DFT results

PET-OMat-S (machine-learned potential) predicts that HgCdSe2 in P3m1 has a G_VRH of 14.81 GPa, an E_VRH of 39.76 GPa, an elastic constant C11 of 63.19 GPa, an elastic constant C12 of 35.62 GPa, an elastic constant C13 of 27.50 GPa and an elastic constant C33 of 72.00 GPa. HSE06@PBE predicts that rhombohedral WSSe in R3m has a computed VBM–CBM gap of 1.24 eV. When WSSe (R3m) is measured, the optical gap is 1.84 eV (film, 1 layer, photoluminescence band centre). DFT-PBEsol predicts that CaF2-type NiSi2 (under an applied pressure of 6 GPa) has a cell length a of 5.329 Å, a ρ of 5.041 g/cm³, an avg. NN distance rNN of 2.308 Å, a shortest Ni–neighbor distance in the first coordination shell of 2.308 Å, a largest Ni–ligand distance in the first coordination shell of 2.308 Å and a (V − V0)/V0 of -3.394 %. When NiSi2 (C1 (CaF2 type), Fm-3m) at ambient pressure is measured, a = 5.41 Å. When NiSi2 (cubic, Fm-3m) at ambient pressure is measured, the density is 4.8 g/cm³ (calculated from X-ray lattice constants). MACE-MPA-0 (machine-learned potential) predicts that cubic Ag3NO4 in P-43n has a lowest Γ-point phonon frequency excluding acoustic modes (imaginary reported as negative) of -33.03 cm^-1. PET-OMat-S (machine-learned potential) gives trigonal MoRu2Ir2Al4 intermetallic in P3m1 a lowest Γ-point phonon frequency excluding acoustic modes (imaginary reported as negative) of 53.55 cm^-1. DFT-PBEsol gives trigonal Ga2Al2Sb3P in P3m1 (+1.5% (0001) biaxial strain) a cell length a of 4.269 Å, a c-axis lattice parameter of 13.78 Å, a ρ of 4.503 g/cm³, an avg. NN distance rNN of 2.558 Å, a shortest Al–neighbor distance in the first coordination shell of 2.535 Å and a largest Al–ligand distance in the first coordination shell of 2.687 Å. PBE+D3(BJ) predicts that hexagonal Ga2TeSe in P-6m2 (-0.8% [1-100] uniaxial strain) has a cell volume per atom of 27.1 A^3/atom. DFT-PBEsol predicts that monoclinic Hf4AuAgAl6 intermetallic in C2/m (+1% (001) biaxial strain) has a cell length a of 9.084 Å, a cell parameter along the b axis of 5.340 Å, a c-axis lattice parameter of 9.121 Å, a ρ of 9.445 g/cm³, an avg. NN distance rNN of 2.766 Å and a shortest Ag–neighbor distance in the first coordination shell of 2.599 Å. DFT-PBE predicts that orthorhombic Sr6SiGeO2 in Pmma has a largest Ge–ligand distance in the first coordination shell of 3.332 Å. MACE-MPA-0 (machine-learned potential) predicts that TaP in P-6m2 has a cell volume per atom of 15.4 A^3/atom. DFT (r2SCAN) gives rhombohedral V3Sb2 (vanadium antimonide) in R-3m (+2% (0001) biaxial strain) a DOS near EF (about ±0.2 eV) of 0.848 states/eV per atom, a total energy per atom referenced to zero strain of 11.81 meV per atom and a mean in-plane stress σ∥ (positive = tensile) of 5.032 GPa. DFT (r2SCAN) predicts that Ti4Si3Ge in P2/m (+2% biaxial strain in the (100) plane) has a largest Si–ligand distance in the first coordination shell of 2.990 Å and an out-of-plane strain normal to (100) of -2.323 %. DFT-PBE gives Ti in Im-3m a ρ of 4.632 g/cm³, an avg. NN distance rNN of 2.814 Å, a cell length a of 3.250 Å and a ⟨d⟩ from the Ti site to its 8 NNs of 2.814 Å. When it is measured, the density is 4.35 g/cm³ (β (bcc)) and a = 3.3 Å (β (bcc), high-temperature phase). DFT-PBEsol gives lambda-MnO2 (-0.75% (001) biaxial strain) a maximum site-projected spin moment of 2.807 Bohr magnetons, a total energy per atom referenced to zero strain of 0.863 meV per atom and a mean in-plane stress σ∥ (positive = tensile) of -1.415 GPa. In the lab, unstrained MnO2 (rutile, P42/mnm) shows an ordered moment of 2.34 μB (for Mn, neutron scattering). DFT-PBE gives orthorhombic CaTiO3 a computed VBM–CBM gap of 2.47 eV. Experiment gives it a band gap of 3.4 eV (n-type). rev-vdW-DF2 predicts that trigonal AlB5N3P3 in P3m1 has a DOS near EF (about ±0.4 eV) of 0.266 states/eV per atom.